First-principles data

compound	symmetry	case	theory	result	measured
Sr2AlNbO6	Fm-3m	-	HSE06	lattice constant a 7.770 Å	a = 7.786 Å (experimental cell edge)
Cu₂ZnSnS₃Se	P1	Te dopant on a S site (site 2 of 3), 1-in-12 replacement	r2SCAN	lattice constant a 5.529 Å; lattice constant b 5.531 Å; lattice constant c 6.767 Å; mean distance from the doped site to its 4 nearest neighbours 2.601 Å; change in volume per atom 2.486 %	-
UOSe	P4/nmm	-	PBEsol	lattice constant a 3.812 Å; lattice constant c 6.955 Å; density 10.94 g/cm³; mean distance to the nearest neighbour 2.530 Å; shortest distance between two atoms 2.302 Å	a = 3.908 Å (PbFCl type), density = 10.4 g/cm³ (tetragonal)
Ni3Pb2S2	R-3m	-	r2SCAN	lattice constant a 5.632 Å; lattice constant c 13.58 Å	a = 5.576, c = 13.658 Å (shandite)